First-principles data

When InNbO4 in P21/c is calculated with PBEsol0, the computed E_g^dir is 4.223 eV.

We ran rSCAN on 1T-platinum ditelluride and found that its computed band gap E_g is 0.0 eV. Experimentally, PtTe2 (layered 1T, P-3m1) has a band gap of 0.5 eV (monolayer, scanning tunneling spectroscopy).

When ordered Mo0.75W0.25N in P-6m2, no. 187 (+1.6% strain along the [11-20] axis, no transverse cell relaxation) is calculated with revTPSS, the DOS near E_F (about ±0.2 eV) is 0.524 states/eV per atom.

We ran PBEsol on Rb2PoCl6 in Fm-3m, no. 225 and found that its computed E_g^dir is 3.349 eV.

We ran PET-MAD-S 1.6 (machine-learned potential) on ordered Mg0.2Cd0.8S in R3m, no. 160 and found that its K_0 is 60 GPa.

We ran rMS-RPBEl on Sr2Cu3Ge in R-3m (remark: doubtful: it includes the strain energy of another functional's geometry) and found that its formation energy is 0.0 eV/atom.

When AgAuSn8 in C222, no. 21 (biaxially strained by -1% in the (100) plane) is calculated with PBEsol, the DOS near E_F (about ±0.2 eV) is 0.464 states/eV per atom and the mean biaxial stress (tension positive) is -0.773 GPa.

When LaSc3 in Cmmm, no. 65 is calculated with PBEsol, the aggregate compressional wave velocity V_P is 4.404 km s⁻¹, the transverse elastic wave velocity in the polycrystal is 2.610 km s⁻¹ and the Debye temperature derived from elastic moduli is 292.1 K.

When Ta6CSb in R-3, no. 148 is calculated with TM, the DOS near E_F (about ±0.2 eV) is 0.690 states/eV per atom.

When InGa3P3As in P3m1 is calculated with BEEF-vdW, the formation energy is -0.3 eV/atom.

When SnCdSeTe in P63mc is calculated with rVV10, the electron effective mass m* is 0.20 mₑ.

When Sc3Zn4Si2 in P-62m is calculated with vdW-DF-cx, the V/N is 16 Å3/atom.

We ran r2SCAN on 10H-zinc sulfide in P63mc, no. 186 (+1.5% (11-20) biaxial strain, out-of-plane dimension fixed) (remark: without LO-TO splitting) and found that its highest optical phonon frequency at Γ is 330 cm-1. As measured, unstrained ZnS (F-43m) has a highest zone-centre phonon of 278 cm⁻¹ (at 16 K, by Raman scattering).

When MgIrSb in F-43m, no. 216 is calculated with PBEsol, the computed band gap E_g is 0.0 eV.

When L10 VIr in P4/mmm, no. 123 is calculated with MACE-MPA-0 (machine-learned potential), the lowest zone-center optical phonon frequency (negative if imaginary) is 104.1 cm-1.

We ran r2SCAN on Zr2Ag3 in I4/mmm, no. 139 and found that its V/N is 19 Å3/atom.